Task: estimate the B3LYP result for YAG (YAG).
Answer: a-axis length 12.081 Å
As measured, it has a = 11.99 Å (293 K, diffraction).

Task: estimate the r²SCAN result for YbAs (Fm-3m).
Answer: a-axis length 5.777 Å
In experiments on it, a = 5.698 Å (NaCl type).